With r2SCAN, we obtain for LaCuSi3 in I4mm a mass per unit volume of 5.357 g/cm3, a mean nearest-neighbour distance of 2.573 angstrom, an a of 4.366 angstrom, a lattice parameter c of 9.324 angstrom and a Cu-site bond length averaged over the 5 nearest neighbours of 2.425 angstrom.

With r2SCAN, we obtain for Ir<sub>3</sub>Ge in No. 140 a mass per unit volume of 18.89 g/cm3, a mean nearest-neighbour distance of 2.519 angstrom, an a of 5.282 angstrom, a lattice parameter c of 8.184 angstrom and an average distance from the Ir site to the atoms in its nearest-neighbour shell of 2.769 angstrom.

With r2SCAN, we obtain for Mg<sub>3</sub>Ni<sub>4</sub>Pd<sub>2</sub>Sb<sub>3</sub> in No. 44 a mass per unit volume of 8.020 g/cm3, a mean nearest-neighbour distance of 2.651 angstrom, an a of 4.407 angstrom, a unit cell dimension b of 13.23 angstrom, a lattice parameter c of 6.293 angstrom and an average distance from Pd to its 8 nearest neighbors of 2.731 angstrom.

Calculations on In<sub>2</sub>GaAl<sub>3</sub>P<sub>6</sub> in No. 157 with r2SCAN yield a mass per unit volume of 3.544 g/cm3, a mean nearest-neighbour distance of 2.391 angstrom, an a of 6.859 angstrom, a lattice parameter c of 6.510 angstrom and a P-site bond length averaged over the 4 nearest neighbours of 2.433 angstrom.

Calculations on InAlPSb in Pmc21 with HSE06 yield a mass per unit volume of 4.502 g/cm3, a mean nearest-neighbour distance of 2.495 angstrom, an a of 4.269 angstrom, a unit cell dimension b of 7.338 angstrom, a lattice parameter c of 6.935 angstrom and an average distance from In to its 4 nearest neighbors of 2.699 angstrom.

Calculations on Ca<sub>3</sub>MgF<sub>8</sub> in No. 71 with r2SCAN yield a mass per unit volume of 2.830 g/cm3, a mean nearest-neighbour distance of 2.099 angstrom, an a of 6.858 angstrom, a unit cell dimension b of 7.118 angstrom, a lattice parameter c of 7.128 angstrom and a Ca-site bond length averaged over the 6 nearest neighbours of 2.250 angstrom.

Calculations on Ca<sub>3</sub>YLu<sub>2</sub>Co<sub>6</sub> in No. 65 with r2SCAN yield a mass per unit volume of 6.983 g/cm3, a mean nearest-neighbour distance of 2.795 angstrom, an a of 4.657 angstrom, a unit cell dimension b of 14.01 angstrom, a lattice parameter c of 6.654 angstrom and a Co-site bond length averaged over the 14 nearest neighbours of 3.056 angstrom.

Calculations on Sc<sub>2</sub>RuAg<sub>2</sub> in No. 139 with r2SCAN yield a mass per unit volume of 7.623 g/cm3, a mean nearest-neighbour distance of 2.806 angstrom, an a of 3.322 angstrom, a lattice parameter c of 16.06 angstrom and an Ag-site bond length averaged over the 14 nearest neighbours of 3.055 angstrom.

Calculations on LaCaSi<sub>4</sub> in No. 191 with r2SCAN yield a mass per unit volume of 3.849 g/cm3, a mean nearest-neighbour distance of 2.643 angstrom, an a of 4.090 angstrom, a lattice parameter c of 8.676 angstrom and a La-site bond length averaged over the 6 nearest neighbours of 3.247 angstrom.

Calculations on LaPd<sub>2</sub>B<sub>2</sub>C in No. 139 with r2SCAN yield a mass per unit volume of 7.929 g/cm3, a mean nearest-neighbour distance of 1.959 angstrom, an a of 3.959 angstrom, a lattice parameter c of 10.30 angstrom and a Pd-site bond length averaged over the 4 nearest neighbours of 2.264 angstrom. In experiments on LaPd2B2C (I4/mmm), a = 3.95, c = 10.24 Å (polycrystal, powder X-ray diffraction).

Calculations on boron nitride in No. 216 (+2.4% uniaxial strain along [001]) with HSE06 yield a mass per unit volume of 3.489 g/cm3, a mean nearest-neighbour distance of 1.566 angstrom, a minimum distance from N to its nearest neighbors of 1.566 angstrom, a longest N bond length in the first coordination shell of 1.566 angstrom and a mean transverse strain ε<sub>trans</sub> of -0.398 %. As measured, unstrained BN (cubic (borazon), F-43m) has a density of 3.45 g/cm³ (single crystal).

Calculations on ErZrTi2P2 in I4mm with PBEsol yield a mass per unit volume of 6.833 g/cm3, a mean nearest-neighbour distance of 2.653 angstrom, an a of 3.730 angstrom, a lattice parameter c of 14.54 angstrom and an Er-site bond length averaged over the 5 nearest neighbours of 2.765 angstrom.